Calculated properties

Compound; Symmetry; Case; measured; Method; Remark; Result
Y2PdZnO6; R-3, No. 148; -; -; TASK; -; electron effective mass 2.33 mₑ
In2AlGaNAs3; Cm, No. 8; -; -; DFT-HSE06; -; theoretical band-gap energy 0.62 eV
C16 Zr2Ni; I4/mcm; -; volume 18.32 Å³/atom (diffraction); MACE-MPA-0 (machine-learned potential); -; cell volume per atom 18.7 Å³ per atom
zinc monoxide; R3m, No. 160; ε_[0001] = +3%, uniaxial; -; DFT-r2SCAN; -; average Poisson strain -0.945 %
In3NAs2; P3m1; +1% biaxial strain in the (10-10) plane; -; DFT-PBEsol; -; "DOS within ~0.2 eV of E_F 0.138 states/eV per atom; E_strained − E_unstrained 1.522 meV per atom; mean biaxial stress (tension positive) 1.074 GPa"
B2Al4P5As; P3m1; +0.75% biaxial strain in the (0001) plane; -; r2SCANh; -; "theoretical minimum direct band gap 1.513 eV; E_strained − E_unstrained 1.194 meV per atom; mean biaxial stress (tension positive) 1.513 GPa"
CuZn2Al; Pmmn, No. 59; -; -; PET-OMAD-S (machine-learned potential); doubtful: it relaxed to a cell whose proportions differ from the given one's by over 8%; incompressibility 95 GPa
CdHgSSe; Pmm2; -; -; SG4; -; theoretical band-gap energy 0.00 eV
Ba8NiPt3; R-3m, No. 166; -; -; SevenNet-0 (machine-learned potential); -; "elastic constant C11 23.62 GPa; elastic constant C12 7.32 GPa; elastic constant C13 -0.03 GPa; elastic constant C33 -0.05 GPa; elastic constant C44 -0.04 GPa; ω_max(Γ) of the simulation cell 98.49 cm^-1"
Ni5AlAs; P4/mmm, No. 123; -; -; DFT-r2SCAN; -; "mass per unit volume 7.919 g cm⁻³; avg. NN distance r_NN 2.369 Å; unit-cell edge length a 3.616 Å; unit cell dimension c 6.342 Å; avg. NN distance at the Al site (12 neighbors) 2.514 Å"
CsTiO6I; P312; -3% biaxial strain in the (0001) plane, other dimensions held; -; DFT-r2SCAN; -; "avg. NN distance r_NN 2.004 Å; shortest Ti–neighbor distance in the first coordination shell 1.946 Å; longest Ti–X distance (X = first-shell neighbor) 1.946 Å"
CsRb2InBr4; P2/m, No. 10; ε_[010] = +1.2%, uniaxial; -; DFT-r2SCAN; -; cell volume per atom 42.2 Å³ per atom